Simulation summary

Within rev-vdW-DF2, S (Pnnm) (at 3 GPa) is found to have a volume of 21.5 Å³/atom. Measurements on S (Pnnm) at ambient pressure find a volume of 26.05 Å³/atom (diffraction).
Within DFT-PBEsol, SrRu$_{2}$Se$_{6}$ (strontium ruthenium selenide) (P-31m) is found to have a volume of 22.2 Å³/atom.
Within PET-OMAD-S (machine-learned potential), AgAlSiTe$_{2}$Se$_{2}$ (P1) is found to have a volume of 27.2 Å³/atom.
Within DFT-HSE06, Y$_{3}$ZrO (yttrium zirconium oxide) (Pm-3m) is found to have a volume of 22.7 Å³/atom.
Within DFT-r2SCAN, ZnInGaSnN4 (Amm2) (Cm order with 50% unlike pairs) is found to have a volume of 13.5 Å³/atom.
Within PBEsol+D3(BJ), AsSeO (I4/mmm) is found to have a volume of 15.7 Å³/atom.
Sc3IrO (R-3c) was studied in DFT-PBEsol, where its volume equals 15.7 Å³/atom.
Within DFT-PBEsol, the Ti-Nb-Mn compound TiNb$_{2}$Mn$_{3}$ (P4/mmm) (+3.6% axial strain in the [001] direction) is found to have a volume of 13.7 Å³/atom.
Sc$_{6}$S$_{2}$OSe$_{6}$ (Imm2) (under biaxial strain of -1.2% in the (001) plane) was studied in DFT-r2SCAN, where its volume equals 30.9 Å³/atom.
Within r2SCAN+D3(BJ), Ta$_{2}$Te$_{3}$ (tantalum telluride) (C2/m) (-1.5% axial strain in the [010] direction) is found to have a volume of 26.1 Å³/atom. In experiments on unstrained Ta2Te3 (C2/m), the volume is 25.83 Å³/atom (diffraction).
Within DFT-PBEsol, Zr2NbGe2 (P4/mbm) is found to have a volume of 18.0 Å³/atom.
Within PET-OMAD-S (machine-learned potential), the Os-In compound OsIn$_{2}$ (Fddd) is found to have a volume of 18.1 Å³/atom.
rocksalt mercury selenide was studied in PET-MAD-S 1.6 (machine-learned potential), where its volume equals 23.9 Å³/atom. Experiment gives HgSe (F-43m) a volume of 28.07 Å³/atom (diffraction).
the Mo-Cu-Ru-Ni compound MoCu$_{3}$RuNi$_{3}$ (Aem2) was studied in DFT-r2SCAN, where its volume equals 12.0 Å³/atom.
ScBiSe$_{3}$ (scandium bismuth selenide) (P-1) was studied in DFT-PBEsol, where its volume equals 27.0 Å³/atom.
the V-Mn-Co compound V$_{6}$MnCo (Pm-3) was studied in BEEF-vdW, where its volume equals 12.7 Å³/atom.
Within DFT-PBEsol, zirconium monosulfide (P4/nmm) (under biaxial strain of +1.5% in the (110) plane) is found to have a volume of 17.8 Å³/atom. In experiments on unstrained ZrS (P4/nmm), the volume is 19.88 Å³/atom (diffraction).
Within SOGGA, Ag$_{2}$CdSnTeS$_{2}$Se (Cm) (-1.2% axial strain in the [010] direction) is found to have a volume of 26.2 Å³/atom.
LaY$_{2}$O$_{4}$ (lanthanum yttrium oxide) (Cmcm) (under biaxial strain of +0.75% in the (001) plane) was studied in DFT-HSE06, where its volume equals 14.8 Å³/atom.
Al$_{2}$HfVN$_{4}$ (aluminum hafnium vanadium nitride) (R3m) was studied in DFT-PBEsol, where its volume equals 9.2 Å³/atom.
Within DFT-PBEsol, the La-Li-Cu-Ni compound LaLiCu$_{2}$Ni$_{2}$ (P-3m1) (under biaxial strain of +1% in the (10-10) plane) is found to have a volume of 15.3 Å³/atom.
Within r2SCAN+D3(BJ), Sb$_{2}$Se$_{2}$Te (R-3m) (-1% axial strain in the [0001] direction) is found to have a volume of 28.6 Å³/atom. When unstrained Sb2Se2Te (R3m) is measured, the volume is 28.79 Å³/atom (diffraction).
tellurium tetrachloride (I4$_{1}$/amd) was studied in r2SCAN+D3(BJ), where its volume equals 29.3 Å³/atom. In the lab, TeCl4 (C2/c) shows a volume of 30.23 Å³/atom (diffraction).
Within HSE06+D3, La2PbI2 (R-3m) (-1% biaxial strain in the (001) plane) is found to have a volume of 40.4 Å³/atom.
NaScSn$_{2}$O$_{6}$ (sodium scandium tin oxide) (P4/mmm) was studied in r2SCAN+rVV10, where its volume equals 12.5 Å³/atom.
Hf6GeAs2 (P3) was studied in MACE-MPA-0 (machine-learned potential), where its volume equals 19.0 Å³/atom.
Within EAM (force field), the Fe-Au-Ag compound Fe$_{2}$Au$_{6}$Ag (C2/m) is found to have a volume of 15.7 Å³/atom.
Within SevenNet-l3i5 (machine-learned potential), MgCd$_{2}$Hg$_{2}$Te$_{5}$ (magnesium cadmium mercury telluride) (C2/m) is found to have a volume of 28.9 Å³/atom.
Within DFT-r2SCAN, TiNi2Si6 (Immm) (-1% biaxial strain in the (010) plane) is found to have a volume of 13.9 Å³/atom.
Al$_{2}$B$_{2}$P$_{3}$As (P3m1) was studied in DFT-HSE06, where its volume equals 16.3 Å³/atom.
TiRuP$_{2}$O$_{8}$ (Amm2) was studied in DFT-r2SCAN, where its volume equals 15.2 Å³/atom.
Within DFT-r2SCAN, the Ca-Y-Co compound CaYCo (Cmcm) (treated as non-magnetic) is found to have a volume of 27.4 Å³/atom.